{"formula": "monoclinic Ba6Te5Se", "sg": "C2/m", "xc": "r²SCAN and r²SCAN+rVV10", "static dielectric constant ε_0": 12}
{"formula": "VSb2O5", "sg": "Pnma", "xc": "r²SCAN+U and PBEsol+U", "static dielectric constant ε_0": 11}
{"formula": "LaOS", "sg": "Cmce", "xc": "r²SCAN", "static dielectric constant ε_0": 15}
{"formula": "cubic Ba2CrSbO6", "sg": "Fm-3m", "xc": "r²SCAN+U and HSE06", "static dielectric constant ε_0": 17}
{"formula": "monoclinic Pb2Cu(BO3)2", "sg": "P2_1/c", "xc": "r²SCAN and HSE06", "static dielectric constant ε_0": 18}
{"formula": "monoclinic Ca2MgSi2O7", "sg": "P2_1/c", "expt.": "Ca2MgSi2O7 (P-421m): static permittivity = 8 (along c, 295 K, capacitance)", "xc": "r²SCAN", "static dielectric constant ε_0": 12}
{"formula": "AgNiInF6", "sg": "P-31c", "xc": "r²SCAN+U and HSE06", "static dielectric constant ε_0": 6}
{"formula": "monoclinic Mg2Cd2Te3Se", "sg": "C2", "xc": "r²SCAN and r²SCAN+rVV10", "static dielectric constant ε_0": 9}
{"formula": "orthorhombic Nd2WO6", "sg": "P2_12_12_1", "xc": "r²SCAN", "static dielectric constant ε_0": 18}
{"formula": "cubic NbVF6", "sg": "Fm-3m", "xc": "r²SCAN+U and HSE06", "remark": "has imaginary modes", "static dielectric constant ε_0": 5}
{"formula": "Er2SiO4Se", "sg": "Pbcm", "xc": "r²SCAN", "static dielectric constant ε_0": 19}
{"formula": "Rb3Mo2Cl9", "sg": "P63/mmc", "xc": "r²SCAN+U+rVV10 and HSE06", "static dielectric constant ε_0": 6}
{"formula": "PtSnF6", "sg": "C2/m", "xc": "r²SCAN and r²SCAN+rVV10", "static dielectric constant ε_0": 5}
{"formula": "orthorhombic CsVOF3", "sg": "Pbam", "xc": "r²SCAN+U and HSE06", "static dielectric constant ε_0": 7}
{"formula": "orthorhombic NaAlI4", "sg": "Pnma", "xc": "r²SCAN and r²SCAN+rVV10", "static dielectric constant ε_0": 6}
{"formula": "orthorhombic Sr3As4", "sg": "Fdd2", "xc": "r²SCAN and r²SCAN+rVV10", "static dielectric constant ε_0": 16}
{"formula": "Ba2Ag2SeSF2", "sg": "P4mm", "xc": "r²SCAN", "static dielectric constant ε_0": 15}
{"formula": "triclinic Ba4ZrN4", "sg": "P-1", "xc": "r²SCAN", "static dielectric constant ε_0": 27}
{"formula": "monoclinic Li5AlS4", "sg": "P2_1/m", "xc": "r²SCAN", "static dielectric constant ε_0": 12}
{"formula": "rhombohedral TlAsF6", "sg": "R-3", "xc": "r²SCAN", "static dielectric constant ε_0": 9}
{"formula": "monoclinic Mn5O8", "sg": "C2/m", "xc": "r²SCAN+U and HSE06", "static dielectric constant ε_0": 14}
{"formula": "tetragonal Be2GeSiAs4", "sg": "I-4", "xc": "r²SCAN", "static dielectric constant ε_0": 11}
{"formula": "rhombohedral ZnMn3O7", "sg": "R-3", "xc": "r²SCAN+U and HSE06", "static dielectric constant ε_0": 13}
{"formula": "monoclinic AgCo(SeO4)2", "sg": "C2/m", "xc": "r²SCAN+U and HSE06", "static dielectric constant ε_0": 8}
{"formula": "monoclinic CaVF5", "sg": "C2/c", "xc": "r²SCAN+U and HSE06", "static dielectric constant ε_0": 6}
{"formula": "trigonal SrSnWO6", "sg": "P-31c", "xc": "r²SCAN", "static dielectric constant ε_0": 16}
{"formula": "orthorhombic Y3MnO7", "sg": "C222_1", "xc": "r²SCAN+U and HSE06", "static dielectric constant ε_0": 18}
{"formula": "rhombohedral Na2Mn3Cl8", "sg": "R-3m", "xc": "r²SCAN+U and HSE06", "static dielectric constant ε_0": 6}
{"formula": "orthorhombic BeSnAsP", "sg": "I2_12_12_1", "xc": "r²SCAN", "static dielectric constant ε_0": 12}
{"formula": "orthorhombic In2SiO5", "sg": "Pnnm", "xc": "r²SCAN", "static dielectric constant ε_0": 7}
{"formula": "MgGeIrO6", "sg": "P-31c", "xc": "r²SCAN and HSE06", "static dielectric constant ε_0": 18}
{"formula": "BaSb2F12", "sg": "P-1", "xc": "r²SCAN and r²SCAN+rVV10", "static dielectric constant ε_0": 6}